Calculated properties

W2O3(PO4)2 [R-3m] | r²SCAN+U (remark: without LO-TO splitting) | maximum zone-center phonon frequency (no LO-TO splitting): 1310 cm-1
InSbTe3 [R3m] | r²SCAN+rVV10 | K_0: 27 GPa
Tl2O [P-3m1] | HSE06+D3 | volume per atom: 22 Å^3/atom; vs observed: Tl2O (R-3m): volume 22.51 Å³/atom (diffraction)
Ac2O3 [P-3m1], (01-11) surface | r2SCAN | ionization potential: 4.6 eV
Cs5GeSbAs2 [Pnma] | HSE06 | volume per atom: 42 Å^3/atom
Cr4Ti5GeO18 [P1] | r²SCAN+U | K_0: 204 GPa
NiPt3Ge4Te4 [R3] | r²SCAN+rVV10 | K_0: 119 GPa
AgScS2 [R-3m] | r2SCAN | net magnetization: 0.0 μ_B/atom
ReRuOs [Ama2] | r2SCAN | K_0: 390 GPa
AuSbTe [C2/c] | r²SCAN+rVV10 | volume per atom: 27 Å^3/atom
MgZnAl2Sb2Te2 [Pmn21] | the Wannier-Mott model (on r²SCAN's masses and permittivity) (remark: by the Wannier-Mott model) | calculated E_b of the optical-gap exciton: 0.03 eV
ZnMn4FeN6 [C2/m] | r2SCAN | net magnetization: 0.0 μ_B/atom
Aurivillius-phase SrBi2Ta2O9 [Cmc21], (511) surface | r2SCAN | surface energy σ: 1.1 J/m^2
(3-2-12) Na3Zr4Se7 surface [R3] | r2SCAN | surface energy σ: 0.4 J/m^2
tetragonal scheelite BiVO4, temperature: 900, bands: hse06, carriers: electrons, doping: 19 | r²SCAN's bands fitted to HSE06's (with spin-orbit coupling) | HSE06 band gap of the underlying bands, including spin–orbit coupling: 3.09 eV
MgSc3N4 [Pm-3m] | r2SCAN | volume per atom: 11 Å^3/atom
MgBe5N4 [R3m] | GW (G₀W₀@r²SCAN) | calculated band gap E_g: 4.4 eV
Sn2Se3 [Pnma] | HSE06 | calculated smallest valence-to-conduction band separation at the same k-point: 0.85 eV
Ga2SbP [I-42d], temperature: 600, carriers: electrons, doping: 19 | AMSET, without screening, in r²SCAN with spin-orbit coupling | S (AMSET, n_e = 10¹⁹ cm⁻³, T = 600 K): -388 μV K⁻¹
AgPa3N4SeS [R3m] | HSE06 | formation enthalpy: -1.7 eV atom⁻¹
(111) RuPtAl2 surface [P4/mmm] | r2SCAN | workfunction: 4.9 eV
Fe3Co3Al4Si2 [Imm2] | PBEsol | formation enthalpy: -0.6 eV atom⁻¹
Nb5SiSb2 [Pnma] | Meep, on r²SCAN+rVV10 | dense-line contrast of the mask: 94.5 % | two-pitch best-focus delta of the mask: 5.6 nm
BeAl2Se4 [P-42m] | r²SCAN+rVV10 | volume per atom: 22 Å^3/atom